2H-PbI$_2$ [P$\bar{3}$m1] was studied in rev-vdW-DF2, where its calculated VBM–CBM gap equals 2.12 eV. In the lab, it shows a band gap of 2.55 eV (a direct gap, at about 4 K, from the exciton series).
Within r2SCAN meta-GGA, orthorhombic WTiO$_4$ [Cmmm] (+1% isotropic strain within the (010) plane) is found to have a calculated VBM–CBM gap of 0.00 eV.
Within DFT (PBEsol), monoclinic Al$_4$PAs$_2$Sb [Pm] (-0.75% isotropic strain within the (010) plane) is found to have a calculated VBM–CBM gap of 0.84 eV.
Within HSE06@PBE, GaAlN2 [P3m1] (+1% biaxial strain in the (11-20) plane) is found to have a calculated VBM–CBM gap of 4.01 eV.
trigonal Zn$_6$S$_5$Se [P3m1] (-0.75% isotropic strain within the (0001) plane) was studied in HSE06@PBE, where its calculated VBM–CBM gap equals 2.72 eV.
trigonal TiVS$_3$Se [P3m1] (lattice parameters set to TiMoS$_3$Se values) was studied in r²SCAN+rVV10, where its calculated VBM–CBM gap equals 0.00 eV.
A two-dimensional crystal of VWTe$_4$ was studied in DFT (PBEsol), where its calculated VBM–CBM gap equals 0.00 eV.
tetragonal LaInSb [I4$_1$md] (lattice parameters set to LaInBi values) was studied in revPBE, where its calculated VBM–CBM gap equals 0.00 eV.
orthorhombic YSc$_3$AlN$_5$ [Imm2] was studied in r2SCAN meta-GGA, where its calculated VBM–CBM gap equals 0.66 eV.
Within rSCAN, orthorhombic SnGeSi$_2$O$_8$ [Imm2] (+2% isotropic strain within the (001) plane) is found to have a calculated VBM–CBM gap of 3.13 eV.
A two-dimensional crystal of CuCrO$_4$ was studied in DFT (PBEsol), where its calculated VBM–CBM gap equals 0.00 eV.
Within r2SCAN meta-GGA, rhombohedral InGaPSb [R3m] is found to have a calculated VBM–CBM gap of 0.36 eV.
orthorhombic Li$_3$PS$_2$Se$_2$ [Fmm2] (uniaxially strained by -1.5% along [001]) was studied in DFT (PBEsol), where its calculated VBM–CBM gap equals 1.71 eV.
Within HSE03, orthorhombic Pb$_2$ZrTiO$_6$ [Pmm2] (+1% isotropic strain within the (001) plane) is found to have a calculated VBM–CBM gap of 3.37 eV.
cubic perovskite PbSnO3 [Pm-3m] was studied in GW (G0W0 from PBE), where its calculated VBM–CBM gap equals 2.14 eV. Measurements on PbSnO3 (Fd-3m) find a band gap of 2.8 eV (powder, UV-vis diffuse reflectance).
Within DFT (PBE), perovskite LaLuO$_3$ (pressure: 4 GPa) is found to have a calculated VBM–CBM gap of 4.16 eV. In the lab, LaLuO3 (perovskite, Pnma) at ambient pressure shows an optical gap of 5.6 eV.
Within DFT-LDA, Cu2NF [P-4m2] (at 5 GPa) is found to have a calculated VBM–CBM gap of 0.00 eV.
Within r2SCAN meta-GGA, rhombohedral InAlAsSb [R3m] is found to have a calculated VBM–CBM gap of 0.41 eV.
hexagonal Sc$_2$AgTiN$_4$ [P$\bar{6}$m2] was studied in DFT (PBEsol), where its calculated VBM–CBM gap equals 0.00 eV.
Within r2SCAN meta-GGA, tetragonal NaAgBr$_2$ [P4/mmm] (lattice parameters set to NaAgCl$_2$ values) is found to have a calculated VBM–CBM gap of 1.42 eV.
Within r2SCAN meta-GGA, HfRuB [P-62m] (on the lattice of HfFeB) is found to have a calculated VBM–CBM gap of 0.00 eV.
Within HSE06@PBE, Zr3SiO8 [C2/m] is found to have a calculated VBM–CBM gap of 4.32 eV.
Within DFT (PBEsol), orthorhombic Ge$_9$C [Imm2] is found to have a calculated VBM–CBM gap of 0.00 eV.
Within HSE06@PBE, alpha-Si$_3$N$_4$ (+3% isotropic strain within the (11$\bar{2}$0) plane) is found to have a calculated VBM–CBM gap of 6.01 eV. When unstrained Si3N4 (P31c) is measured, the optical gap is 5.6 eV (powder, diffuse reflectance edge).